[r2SCAN] WMoN2 in #25, +1% biaxial strain parallel to (001): calculated VBM–CBM gap = 0.00 eV
[SCAN] L10 FeNi in P4/mmm: average volume per atom = 11.0 Å³ per atom; vs lab value: volume = 11.49 Å³/atom (diffraction)
[PBE] ScInNb2O8 in #3: calculated direct gap E_g,dir = 3.338 eV
[MACE-MPA-0 (machine-learned potential)] Ru2C3 in #194: average volume per atom = 9.3 Å³ per atom
[MACE-MPA-0 (machine-learned potential)] Hf3ZrO8 in #121: average volume per atom = 11.4 Å³ per atom
[MACE-MPA-0 (machine-learned potential)] BaSnO2Te in #123: average volume per atom = 23.7 Å³ per atom
[HSE06@PBE] SnSiO4 in #9: calculated direct gap E_g,dir = 4.654 eV
[PBE0@PBE] CdZnSSe in #156: calculated VBM–CBM gap = 2.17 eV; vs lab value: Cd0.5Zn0.5S0.5Se0.5 (wurtzite, P63mc): band gap = 2.43 eV (film, 300 K, optical transmission)